Computed values

crystal; space group; case; theory; result; observed
Ba3FeNb2O9; P-3m1; -; r²SCAN+U; volume 13.9 Å³/atom; -
tetragonal SmAg5Sb2; P4/nmm; -; r²SCAN; volume 21.3 Å³/atom; -
α-ThSi2-type CaSi2; -; -; r²SCAN; volume 20.5 Å³/atom; CaSi2 (P-3m1): volume = 22.25 Å³/atom (diffraction)
monoclinic CaSb2; P21/m; -; r²SCAN; volume 29.4 Å³/atom; -
orthorhombic K2CoO3; Cmcm; -; r²SCAN+rVV10; computed band gap 0.97 eV; -
hexagonal BaAlGe; P-6m2; -; r²SCAN; magnetic moment 0.00 μB/atom; -
tetragonal LaRuSiH; P4/nmm; -; r²SCAN; formation energy -0.86 eV/atom; -
orthorhombic ZrFe6Al6; Immm; -; r²SCAN; "density 5.48 g/cm³; energy above competing phases -13 meV/atom; cohesive energy 4.60 eV/atom; states at Fermi level 0.45 per eV per atom"; -
triclinic TlBi2Br7; P-1; -; HSEsol; computed band gap 3.37 eV; -
monoclinic GeIBr2; C2/m; -; r²SCAN+rVV10; magnetic moment 0.00 μB/atom; -
columbite-type MnTa2O6; -; -; r²SCAN+U; "largest atomic moment 4.23 μB; magnetisation 0.00 T; lead of parallel spins over the best other order -2 meV per magnetic atom"; -
tetragonal La2CdSe4; I-42d; -; HSE06+D3; "computed least direct gap 2.07 eV; density 6.78 g/cm³; energy above competing phases 61 meV/atom"; La2CdSe4 (Th3P4 type, I-43d): density = 6.63 g/cm³
orthorhombic PbZnIn2Se4; Cmc21; -; r²SCAN+rVV10; magnetic moment 0.00 μB/atom; -
trigonal Bi2Cu7S7; P3m1; -; r²SCAN; formation energy -0.25 eV/atom; -
orthorhombic UNiGa2; Cmcm; -; r²SCAN; lead of parallel spins over the best other order -19 meV per magnetic atom; -
triclinic TaSCl3; P-1; -; HSE06; computed band gap 2.82 eV; -
orthorhombic CsCdBr3; Pnma; -; HSEsol; "computed least direct gap 4.21 eV; density 4.84 g/cm³; energy above competing phases 10 meV/atom"; "CsCdBr3 (P63/mmc): optical gap = 4.1 eV (experimental value quoted from earlier work); CsCdBr3 (hexagonal, P63/mmc): density = 4.77 g/cm³"
cubic Hg3(AsO4)Br; P213; -; r²SCAN; magnetic moment 0.00 μB/atom; -
MnAlSi; P4/mmm; no spin; r²SCAN; "shear modulus 153 GPa; Young's modulus 361 GPa"; -
orthorhombic Y2ScC4S; Imm2; -; r²SCAN; volume 14.9 Å³/atom; -
triclinic Mn(OH)3; P1; -; r²SCAN+U+rVV10; magnetic moment 0.00 μB/atom; -
Sr2GdTaO6; I4/m; -; HSE06; computed band gap 5.23 eV; -
orthorhombic Li2ZrBr4Cl2; Fddd; -; r²SCAN; magnetic moment 0.00 μB/atom; -
cubic K2LiRhF6; Fm-3m; -; HSE06; computed least direct gap 4.45 eV; -